| crystal | symmetry | case | expt. | method | result |
|---|---|---|---|---|---|
| TaGe | I41md | - | - | DFT (PBE) | elastic constant C13 119.2 GPa; elastic constant C33 201.8 GPa; elastic constant C44 34.39 GPa; Poisson's ratio (Hill) 0.378 |
| TaNbC₂ | P6̄m2, no. 187 | - | - | DFT (PBE) | elastic constant C13 137.9 GPa; elastic constant C33 706.2 GPa; elastic constant C44 57.42 GPa; orientationally averaged unscreened plasma frequency 5.252 eV; Drude plasma frequency for light polarized in the basal plane 5.632 eV; Drude plasma frequency for light polarized along c 4.394 eV |
| Al₂SeS | R3m, no. 160 | - | - | PBE+D3(BJ) | elastic constant C13 9.46 GPa; elastic constant C33 36.30 GPa; elastic constant C44 9.02 GPa |
| MgHgS₂ | R3m, no. 160 | - | - | DFT (PBE) | elastic constant C13 35.00 GPa; elastic constant C33 84.73 GPa; elastic constant C44 14.98 GPa |
| ZrTiCo₂Sb₂ | P4̄m2, no. 115 | - | - | DFT (PBEsol) | elastic constant C13 83.22 GPa; elastic constant C33 289.8 GPa; elastic constant C44 69.04 GPa; Poisson's ratio (Hill) 0.271; polycrystalline longitudinal sound velocity 5.725 km s⁻¹; isotropic aggregate VS 3.208 km s⁻¹ |
| InGaS₂ | P6̄m2, no. 187 | - | - | PBE+D3(BJ) | elastic constant C13 12.14 GPa; elastic constant C33 38.08 GPa; elastic constant C44 10.47 GPa |
| InAlP₂ | P3m1, no. 156 | - | - | r2SCAN meta-GGA | elastic constant C13 39.57 GPa; elastic constant C33 165.1 GPa; elastic constant C44 33.77 GPa; Poisson's ratio (Hill) 0.276; empirical Vickers hardness estimate 6.228 GPa; polycrystalline longitudinal sound velocity 6.019 km s⁻¹ |
| Sc₂GaAlSe₆ | R3, no. 146 | - | - | DFT (PBEsol) | elastic constant C13 28.94 GPa; elastic constant C33 81.82 GPa; elastic constant C44 28.47 GPa; Poisson's ratio (Hill) 0.260; polycrystalline longitudinal sound velocity 4.378 km s⁻¹; isotropic aggregate VS 2.495 km s⁻¹ |
| Ga3P2As | P3m1 | - | - | DFT (PBEsol) | elastic constant C13 37.26 GPa; elastic constant C33 164.5 GPa; elastic constant C44 44.05 GPa |
| Mg₅HgSe₂Te₄ | P3m1, no. 156 | - | - | DFT (PBE) | elastic constant C13 25.00 GPa; elastic constant C33 58.48 GPa; elastic constant C44 11.61 GPa; Poisson's ratio (Hill) 0.341; polycrystalline longitudinal sound velocity 3.564 km s⁻¹; isotropic aggregate VS 1.751 km s⁻¹ |
| Al₂AsSb | P4̄m2, no. 115 | - | - | DFT (PBE) | elastic constant C13 41.62 GPa; elastic constant C33 88.33 GPa; elastic constant C44 42.27 GPa; Poisson's ratio (Hill) 0.255; empirical Vickers hardness estimate 5.072 GPa; polycrystalline longitudinal sound velocity 5.119 km s⁻¹ |
| InGaSe₂ | P3̄m1, no. 164 | - | - | PBE+D3(BJ) | elastic constant C13 10.93 GPa; elastic constant C33 36.17 GPa; elastic constant C44 8.94 GPa |
| CdZnTe₂ | P3m1, no. 156 | - | - | DFT (PBE) | elastic constant C13 23.41 GPa; elastic constant C33 75.11 GPa; elastic constant C44 13.74 GPa; Poisson's ratio (Hill) 0.324; polycrystalline longitudinal sound velocity 3.288 km s⁻¹; isotropic aggregate VS 1.677 km s⁻¹ |
| HfTaC₂ | P4/mmm, no. 123 | - | - | r2SCAN meta-GGA | elastic constant C13 133.1 GPa; elastic constant C33 616.2 GPa; elastic constant C44 201.2 GPa |
| Cd₂AsH | P4/mmm, no. 123 | - | - | DFT (PBE) | elastic constant C13 42.27 GPa; elastic constant C33 86.28 GPa; elastic constant C44 15.52 GPa; Poisson's ratio (Hill) 0.408 |
| δ′-NbN | P6₃/mmc, no. 194 | NiAs-type before relaxation | NbN (hexagonal epsilon-NbN, P63/mmc): Poisson's ratio = 0.272 (ceramic, 300 K, ultrasonic interferometry), longitudinal speed of sound = 8.77 km/s (ceramic, 300 K, ultrasonic interferometry) | r2SCAN meta-GGA | elastic constant C13 160.8 GPa; elastic constant C33 788.8 GPa; elastic constant C44 262.4 GPa; energy relative to the P63/mmc phase 182.6 meV per atom; Poisson's ratio (Hill) 0.269; polycrystalline longitudinal sound velocity 8.251 km s⁻¹ |